formula  symmetry  case  method  remark  result  expt.
Cu1 Ni1(112̄0) slab  P6̄m2  film 3.7 angstroms in thickness  DFT-LDA  doubtful: it includes the strain energy of another functional's geometry  surface energy 2.57 J/m2  -
ordered MgBr₀.₅Cl₁.₅  C2/m  2D slab, 1L  PBEsol+D3(BJ)  -  electron affinity 2.38 eV  -
Mo1 Re1 Se8 W2  Pmm2  As incorporated on the Se sublattice (As_Se) (site 1 of 4), 1 of 16 replaced  rev-vdW-DF2  -  density of states within about 0.4 eV of the Fermi level 0.348 states/eV per atom  -
Hf1 O4 W1(010) slab  Pmmm  film 17.1 angstroms in thickness  WC  -  surface energy 1.23 J/m2  -
Hf1 Pd1 Si1(010) slab  Pnma  film 7.7 angstroms in thickness  revPBE  doubtful: it includes the strain energy of another functional's geometry  surface energy 2.12 J/m2  -
ordered Sc₀.₅Ga₀.₅N(112̄0) slab  R3̄m  film 6.2 angstroms in thickness  PET-OMAD-S (machine-learned potential)  -  surface energy 2.06 J/m2  -
NbVC  P21/m  (010) surface, 6.0 Å film  DFT (PBEsol)  -  mean distance to the nearest neighbour 2.013 Å; distance between the film's outermost nuclei 4.475 Å; shortest distance between two atoms 1.965 Å  -
Al1 B3 N4  -  2D slab  DFT (PBEsol)  doubtful: the cell and its end members may not have kept one structure  energy of mixing from BN and AlN as such sheets 267.3 meV/atom  -
Co1 P1 W1  Pnma  -  DFT (PBEsol)  -  volume 11.9 Å³/atom  -
Ga1 In1 O3(0001) slab  R3̄  film 14.1 angstroms in thickness  DFT (PBEsol)  -  ionization energy 6.22 eV  -
Mo2 Ta2 W1(100) slab  C2/m  film 6.5 angstroms in thickness  DFT (r2SCAN)  -  work function 3.99 eV  -
Al  -  (311)-oriented slab, approximately 11 Å thick, with Ag on the outermost Al sites  optB86b-vdW  -  work function 4.45 eV  -
ordered Hf₀.₂₅Zr₀.₂₅Ti₀.₅O₂  C222  -  PET-OMAD-S (machine-learned potential)  doubtful: the cell and its end members may not have kept one structure  energy of mixing from ZrTiO4 and HfTiO4 in the I-4m2 structure 0.327 meV/atom  -
InAs  -  (110) film, about 11 Å thick, with N for the outermost As  DFT (PBEsol)  -  work function 4.58 eV  -
Mg1 Pb1  Pmma  -  DFT (r2SCAN)  doubtful  density of states within about 0.2 eV of the Fermi level 0.371 states/eV per atom  -
In2Al2P3As  Pmm2  Ge substituting for Al (next to 4 P), 1 in 8  DFT (r2SCAN)  -  substitution energy 2.41 eV  -
As1 Ga3 N1 P1  P3m1  Se incorporated on the P sublattice (Se_P), 1 of 4 replaced  PET-MAD-S 1.6 (machine-learned potential)  -  substitution energy -0.06 eV  -
In1 Se1  R3m  -  PBE+D3(BJ)  -  mean electron mass 0.07 m_e  electron mass 0.138 m_e (gamma polytype, rhombohedral, in the basal plane, cyclotron mass measurement)
Bi2 Se3(010) slab  Pnma  film 6.2 angstroms in thickness  HSE06@PBE  -  electron affinity 3.61 eV  -
BaMoS4  I41/a  (001) surface, 12.2 Å film  DFT (r2SCAN)  -  electron affinity 4.57 eV  -
pyrite-type SnO₂(001) slab  -  film 10.3 angstroms in thickness  DFT (PBEsol)  -  surface energy 1.59 J/m2  -
ordered Sb₂Se₂.₅S₀.₅  Cm  -  PBEsol+D3  -  volume 25.6 Å³/atom  -
chalcopyrite CuInS₂(110) slab  -  film 5.9 angstroms in thickness  DFT (PBE)  -  ionization energy 5.22 eV  CuInS2 (I-42d): ionisation energy 5.05 eV
Bi2 Fe1 O6 Sc1  R3  -  DFT-LDA  not the ground state  largest spin moment on one atom 4.078 μB  -
gray As  R-3m  neutral As vacancy, 32-atom cell, from the pure elements  DFT-LDA  doubtful: it includes the strain energy of another functional's geometry  defect formation energy 1.73 eV  -
Pb1 S1  -  2D slab  DFT (PBEsol)  -  ionization energy 4.27 eV  -
O4 Pb1 Sn3  Pmm2  2D slab, 1L  HSE06@PBE  -  calculated band gap 3.39 eV  -
LiNbO3-type ZnSnO₃(112̄0) slab  R3c  film 10.7 angstroms in thickness  PW91  doubtful: it includes the strain energy of another functional's geometry  surface energy 1.26 J/m2  -
Cu2Ag2In3Sn  Pmm2  -  RPBE  doubtful: it includes the strain energy of another functional's geometry  energy of formation 0.04 eV/atom  -
alpha-SnO  P4/nmm  2D slab, 2L  r2SCAN+D3(BJ)  -  calculated band gap 1.22 eV  SnO (P4/nmm): optical gap 4.2 eV (nanostructure, 1 layer, electron energy-loss onset)
B1 C3 Ir6 Lu1 Y1  P6̄m2  -  SevenNet-l3i5 (machine-learned potential)  -  energy of formation -0.08 eV/atom  -
ordered BaSe₀.₂₅S₁.₇₅  P1  -  DFT-LDA  doubtful  mean electronic relative permittivity 6.258; long-wavelength refractive index (mean over directions) 2.502  -